Calculated properties

When mercuric selenide in P4₂/mnm is calculated with r2SCAN+rVV10, the EFG Vzz (Hg) is 14.3 ×10²¹ V/m², the quadrupole asymmetry parameter for mercury is 0.32, the Hg NQCC (absolute value) is 134 MHz and the highest NQR transition frequency for Hg is 67.9 MHz.
We ran r2SCAN+rVV10 on Cu2HgGeTe2Se2 in C2 and found that its Hg NQCC (absolute value) is 66.8 MHz, its highest NQR transition frequency for Hg is 34.1 MHz and its quadrupole asymmetry parameter for germanium is 0.19.
When CuPtNi₂ in I4/mmm is calculated with r2SCAN+SOC, the mL(Pt) with spins along the c direction is 0.076 Bohr magnetons and the orbital moment per Ni atom (M ∥ a) is 0.007 Bohr magnetons.
When Co₂MgSc₂ in Immm is calculated with r2SCAN meta-GGA, the mean spins by Hirshfeld partitioning (Co) is 0.93 μB.
In experiments on Sr2CuGaO3S (P4/nmm), the band gap is 2.43 eV (powder, diffuse reflectance). When Sr2CuGaO3S in P4/nmm is calculated with GW (G0W0@r2SCAN), the computed bandgap energy is 2.5 eV.
We ran r2SCAN meta-GGA on the 193Ir Mössbauer spectrum of Fe3Ir in R-3m and found that its QS(Ir) is -0.77 mm/s, its EFG Vzz (Ir) is -4.99 ×10²¹ V/m² and its quadrupole asymmetry parameter for iridium is 0.00.
When MnBi₂F₁₂ in P1 is calculated with r2SCAN+SOC, the magnetic anisotropy constant K is 0.022 MJ/m³ and the E_MAE is 0.028 meV per magnetic atom.
When a-Sc₀.₇La₀.₃O₁.₅ on top of monolayer WS₂ is calculated with r2SCAN meta-GGA (remark: a learned potential made the glass; this method failed its lab check), the dielectric film density is 4.489 g/cm^3 and the high-frequency dielectric constant of the insulator is 4.085.
We ran r2SCAN with HSE06 band edges on a Mg(Nb) center in columbite magnesium niobate (in the growth that favours it most) (remark: further charges may be stable) and found that its defect formation energy at the valence band maximum (q = 0) is 4.44 eV, its defect formation energy at the valence band maximum (q = -1) is 6.10 eV, its defect formation energy at the valence band maximum (q = -2) is 7.79 eV and its defect formation energy at the valence band maximum (q = -3) is 10.45 eV.
When a Se(Si) center in melt-quenched amorphous Si₄₂.₈₆N₅₇.₁₄ (mean over sites, Fermi level at the valence band's top, against trigonal Se and Si) is calculated with r2SCAN meta-GGA (remark: the same calculation in HSE06 failed its lab check in oxides; a learned potential made the glass), the formation energy in charge state +2 is 5.82 eV.
We ran r2SCAN+rVV10 on a Bi₂Te₂Se/PtO₂ heterobilayer and found that its interface dipole is -0.308 eV.
Experimentally, BaMn2As2 (I4/mmm) has a Néel temperature of 625 K (ThCr2Si2 type). We ran r2SCAN meta-GGA on barium manganese arsenide in I4/mmm and found that its antiferromagnetic-to-paramagnetic transition temperature is 423 K, its mean-field critical temperature is 995 K, its width of the magnon spectrum is 115 meV and its min. magnon speed is 30 km s⁻¹.
When a Sb₂Te(0001) contact on rhombohedral GeTe(112̄0) is calculated with r2SCAN+rVV10 with HSE06 band edges (remark: this method failed a lab check: a barrier's change between two metals on one substrate), the barrier height ΦBn is 0.27 eV and the barrier height ΦBp is 0.33 eV.
We ran HSE06 hybrid DFT on a V(N) center in BiCa₂SrN in P4/mmm (remark: further charges may be stable) and found that its double donor level (+1/+2) above Ev is 0.43 eV, its double donor level (+1/+2) below Ec is 0.40 eV, its donor level (0/+1) above Ev is 0.83 eV and its donor level (0/+1) below Ec is 0.00 eV.
We ran r2SCAN+SOC on VMnAlB2 in Amm2 and found that its magnetic anisotropy constant K is 0.28 MJ/m³ and its E_MAE is 0.087 meV per magnetic atom.
When the 197Au Mössbauer resonance in AuZnF₆ in R3̄ is calculated with r2SCAN meta-GGA, the QS(Au) is -2.43 mm/s, the EFG Vzz (Au) is -22.9 ×10²¹ V/m² and the quadrupole asymmetry parameter for gold is 0.04.
We ran r2SCAN meta-GGA on Au₃CuHf₂ in P4mm and found that its nearest-neighbour Hf–Au distance is 2.73 Å, its nearest-neighbour Cu–Au distance is 2.79 Å and its nearest-neighbour Hf–Cu distance is 2.82 Å.
We ran r2SCAN meta-GGA on a-Fe₅₇B₁₆Ti₁₆Si₁₁ (remark: a learned potential made the glass; the density missed its lab check) and found that its modulus of elasticity is 159.451 GPa, its mean coordination by solid-angle shells is 12.170 and its mean bond length by solid-angle shells is 2.535 Å.
When TaFe2Al5 in I4/mmm is calculated with r2SCAN+SOC, the orbital magnetic moment of tantalum with spins along [110] is -0.006 Bohr magnetons, the orbital magnetic moment of iron with spins along [110] is 0.052 Bohr magnetons and the orbital magnetic moment of iron with spins along [1 1̄ 0] is 0.059 Bohr magnetons.
We ran r2SCAN meta-GGA on Cu₂BaSiSeS₃ in P1 and found that its square root of the a-axis mean-square displacement of S at 298 K is 0.104 Å, its rms displacement u_rms of S along [010] at T = 298 K is 0.101 Å and its S c-axis RMS displacement at 298 K is 0.127 Å.
We ran r2SCAN+SOC on MnSrOS in Cmc2₁ and found that its magnetic anisotropy constant K is 0.0019 MJ/m³ and its E_MAE is 0.0009 meV per magnetic atom.
When a K(Ba) center in barium zinc fluoride in Cmc2₁ (in the growth that favours it most) is calculated with r2SCAN with HSE06 band edges (remark: further charges may be stable), the defect formation energy at the valence band maximum (q = 0) is 0.58 eV.
When SiO₂(101) (P4₁2₁2) covered by Cu₃Sn(100) is calculated with r2SCAN+rVV10 (remark: this method failed a lab check: work of separation), the ideal work of separation (W_sep) is 1.40 J/m².
When CaO₃ in Aea2 (at 300 K) is calculated with r2SCAN meta-GGA, the lattice thermal conductivity along the a axis within a single 100 nm grain is 3.3 W m-1 K-1, the intragranular κ_lat along the b axis (grain size 100 nm) is 3.5 W m-1 K-1 and the phonon thermal conductivity in the c direction inside one 100 nm grain is 2.8 W m-1 K-1.